DFT results

Calculations on a Ge atom occupying a Si lattice site (Ge(Si)) in α-quartz SiO₂ [#154] (1 in 9) with r²SCAN yield a lattice parameter a of 4.927 angstrom, a lattice parameter c of 5.435 angstrom, an average distance from the impurity site to the 4 nearest atoms of 1.729 angstrom and an atomic volume change ΔΩ/Ω0 of 0.805 %.
With PBE+D3(BJ), we obtain for trigonal Pt₃SSe₅ [#156] a lattice parameter a of 3.741 angstrom and a lattice parameter c of 14.34 angstrom.
Calculations on Si3CGe2 [P3m1] with GGA-PBEsol yield a lattice parameter a of 3.629 angstrom and a lattice parameter c of 9.083 angstrom.
When Cs2MnS2 (Ibam) is measured, a = 7.589, b = 13.781, c = 6.414 Å (diffraction, on the paper's own axes). With GGA-PBEsol, we obtain for Cs2MnS2 [Ibam] a lattice parameter a of 7.224 angstrom, a lattice parameter b of 13.73 angstrom and a lattice parameter c of 6.390 angstrom.
With DFT-LDA, we obtain for an O atom occupying a N lattice site (O(N)) in rhombohedral InAlNSb [#160] (1 in 7) a lattice parameter a of 3.876 angstrom, a lattice parameter c of 19.44 angstrom, an average distance from the impurity site to its closest neighbour of 1.782 angstrom and an atomic volume change ΔΩ/Ω0 of 1.094 %.
Calculations on orthorhombic Ta₂W₂CN₃ [#44] with r²SCAN yield a lattice parameter a of 2.932 angstrom, a lattice parameter b of 11.44 angstrom, a lattice parameter c of 5.057 angstrom, a theoretical density of 15.34 g/cm3, a nearest-neighbor distance averaged over all atoms of 2.196 angstrom and a minimum nearest-neighbour distance of 2.182 angstrom.
With GGA-PBE, we obtain for rhombohedral LuScSbBi [#160] a lattice parameter a of 4.283 angstrom and a lattice parameter c of 21.01 angstrom.
With GGA-PBEsol, we obtain for Nb substituting for Ti in ZrTiO4 [Pmma] (25% Nb) a lattice parameter a of 3.927 angstrom, a lattice parameter b of 3.905 angstrom, a lattice parameter c of 10.15 angstrom, an average distance from the impurity site to the 6 nearest atoms of 1.999 angstrom and an atomic volume change ΔΩ/Ω0 of 1.514 %.